First-principles data

Compound & Symmetry & Case & Method & Remark & Computed E$_{g}$ [eV] & experimental value \\
\hline
Sr$_{2}$PbSnF$_{8}$ & P4mm, No. 99 & - & MS2 & - & 3.5 & - \\
GeBiSbS$_{4}$ & - & free-standing 2D crystal, uniaxial ΔL/L$_{0}$ = +2% along the in-plane direction orthogonal to a shortest lattice vector & vdW-DF & - & 0.0 & - \\
wurtzite zinc oxide & - & +1.5% (0001) biaxial strain & HSE06@PBE & - & 2.6 & unstrained ZnO (P63mc): band gap 3.44 eV (0 K, direct) \\
C14 TiFe$_{2}$ & - & - & LDA & - & 0.0 & - \\
ordered Sn$_{0.5}$Si$_{0.5}$O$_{2}$ & C2, No. 5 & -2.4% (010) biaxial strain & PBEsol & - & 2.5 & - \\
ordered PbSe$_{0.5}$Te$_{0.5}$ & R$\bar{3}$m, No. 166 & external pressure of 2 GPa & r2SCAN & - & 0.6 & PbSe0.5Te0.5 (alloy, Fm-3m) at ambient pressure: band gap 0.3 eV (300 K, optical gap) \\
scandium nitride & F$\bar{4}$3m, No. 216 & fixed GaN cell & HSE06 & - & 3.6 & unstrained ScN (Fm-3m): band gap 0.9 eV \\
alpha-lithium iodate & - & - & PBE & - & 2.7 & band gap 4.37 eV (room-temperature experimental gap) \\
zirconia & P4$_{2}$/nmc, No. 137 & under uniaxial strain of +1% in the [001] direction & HSE06@PBE & - & 6.1 & unstrained ZrO2 (tetragonal, P42/nmc): band gap 5.8 eV \\
Pb$_{5}$CdS$_{4}$Se$_{2}$ & C2/m, No. 12 & - & PBE & - & 0.8 & - \\
pyrochlore lanthanum hafnate & - & - & r2SCAN & - & 4.8 & La2Hf2O7 (pyrochlore, Fd-3m): optical gap 5.55 eV (film, indirect, annealed at 950 C, transmittance Tauc plot) \\
FeB-type TiSi & Pnma & +1.5% uniaxial strain along [100] & PBEsol & - & 0.0 & unstrained TiSi (Pnma): band gap 0 eV (metallic, no gap) \\
In4Te2SeS & P3m1 & - & PBEsol & doubtful: the gap is so narrow that the bands may be crossed or inverted & 0.1 & - \\
MgIn$_{2}$TiS$_{6}$ & R3, No. 146 & fixed MgBi$_{2}$TiS$_{6}$ cell & AM05 & - & 0.9 & - \\
InGaS$_{3}$ & C2/m, No. 12 & +1% (001) biaxial strain & HSE06@PBE & - & 1.6 & unstrained InGaS3 (P61): band gap 2.73 eV (imaging spectroscopic ellipsometry) \\
PbSiC2 & P-4m2 & - & HSE06+D3(BJ) & - & 1.9 & - \\